DFT results

DFT (PBEsol) predicts that CdZnW2O8 (P2) (+1.6% biaxial (100) strain at constant perpendicular cell length) (remark: doubtful) has an electron effective mass m* of 1.71 m0. r2SCAN meta-GGA gives Sr2LaRuO6 (R-3) (remark: not the ground state) a calculated VBM–CBM gap of 1.10 eV. MACE-MPA-0 (machine-learned potential) predicts that Zr2FeBiTe2 (P-4m2) (+3% biaxial (001) strain at constant perpendicular cell length) has an E_strain of 20.44 meV per atom and a mean in-plane normal stress in the tension-positive convention of 4.373 GPa. PET-MAD-S 1.6 (machine-learned potential) gives LaNbSe4 (I41/a) (-2% equibiaxial strain in (001)) a volume of 28.1 A^3/atom. GFN1-xTB (tight binding) predicts that Si5Ge3 (P-43m) (+1.2% equibiaxial strain in (111)) has a calculated VBM–CBM gap of 0.21 eV. DFT (PBEsol) predicts that tetragonal rutile vanadium(IV) oxide (-2.4% equibiaxial strain in (110)) has a density of electronic states g(E) within roughly 0.2 eV on either side of the Fermi level of 0.531 states/eV per atom, a spin polarisation near the Fermi level of 59.43 %, a largest single-site spin moment (m_max) of 0.733 μ_B and a mean in-plane normal stress in the tension-positive convention of -16.34 GPa. r2SCAN meta-GGA predicts that Sc2InN3 (P-3m1) has a calculated minimum direct band gap of 2.485 eV. PBE+D3(BJ) gives InGaS2 (P-6m2) (external pressure of 1 GPa) a volume of 23.2 A^3/atom. DFT (PBEsol) predicts that titanium(IV) selenide (TiSe2) (Fm-3m) (external pressure of 2 GPa) (remark: doubtful: it includes the strain energy of another functional's geometry) has an enthalpy relative to the P42/nmc phase of 47.21 meV per atom. DFT-LDA predicts that Lu3CuS3Te2 (P-62m) has a volume of 33.9 A^3/atom. DFT (PBEsol) gives andalusite (Al2SiO5) an a of 7.798 angstrom, a b-axis lattice constant of 7.918 angstrom, a c of 5.584 angstrom, a crystal density of 3.122 g/cm³, an average distance from each atom to its closest neighbor of 1.709 angstrom and a smallest first-neighbour distance of oxygen of 1.628 angstrom. In experiments on Al2SiO5 (Pnnm), a = 7.799, b = 7.905, c = 5.559 Å (295 K, diffraction, on the paper's own axes) and the density is 3.2 g/cm³ (andalusite, approximate). GW (G0W0@PBEsol) gives Al2AsSb (P-4m2) (-3% uniaxial deformation along [100]) a calculated minimum direct band gap of 1.079 eV. DFT-LDA gives Mo3VS7Se (Cm) (external pressure of 2 GPa) (remark: doubtful) a density of electronic states g(E) within roughly 0.4 eV on either side of the Fermi level of 0.252 states/eV per atom. DFT (PBE) predicts that cubic ruthenium ditelluride has a polycrystalline shear modulus in the Voigt-Reuss-Hill approximation of 76.81 GPa, a Young's modulus E in the Hill approximation of 188.0 GPa, an elastic stiffness constant C11 of 245.0 GPa, an elastic stiffness constant C12 of 47.48 GPa, an elastic stiffness constant C44 of 64.87 GPa and a Poisson's ratio (Voigt–Reuss–Hill average) of 0.224. PET-OMat-S (machine-learned potential) predicts that RuCo (Cm) (-4.5% uniaxial strain along [001]) has an E_strain of 29.39 meV per atom and an applied uniaxial stress (σ > 0 for tension) of -18.57 GPa. MACE-MPA-0 (machine-learned potential) gives Hf2ZrNbO8 (R3m) a lowest zone-center optical phonon frequency (negative if imaginary) of 81.88 cm-1. DFT (PBE) predicts that ScAlN2 (C2/m) has a calculated VBM–CBM gap of 0.77 eV. DFT-LDA gives Sn2SiC (P-6m2) a formation energy per atom of 1.97 eV/atom. DFT (PBE) gives CdZnS2 (P3m1) a formation energy per atom of -0.69 eV/atom. DFT-LDA predicts that Sb4SeTe5 (R-3m) (-1.5% biaxial strain in the (001) plane) has an E_strain of 3.555 meV per atom and a mean in-plane normal stress in the tension-positive convention of -1.261 GPa. DFT (PBE) predicts that hexagonal lanthanum oxysulphide (+2.4% biaxial (10-10) strain at constant perpendicular cell length) has a calculated VBM–CBM gap of 2.92 eV. r2SCAN+rVV10 predicts that a 2D slab of H2FeO2 (biaxial in-plane strain ε = -0.5%) has an EA of 1.14 eV. DFT (PBEsol) gives FeNiBi2 (Cmmm) (+1.2% uniaxial strain along [100]) an a of 5.458 angstrom, a b-axis lattice constant of 9.728 angstrom, a c of 8.867 angstrom, a crystal density of 11.27 g/cm³, an average distance from each atom to its closest neighbor of 2.721 angstrom and a smallest first-neighbour distance of nickel of 2.715 angstrom. DFT (PBE) predicts that cubic SrF2 (Fm-3m) has a lowest zone-center optical phonon frequency (negative if imaginary) of 195.2 cm-1, a relative permittivity εr (electronic contribution, averaged over directions) of 2.215, a static refractive index n(0) averaged over directions of 1.488 and a birefringence (ne − no) of 0.000. In experiments on it, the electronic permittivity is 2.07 (fluorite, 80 K) and the refractive index is 1.4371 (at 632.8 nm).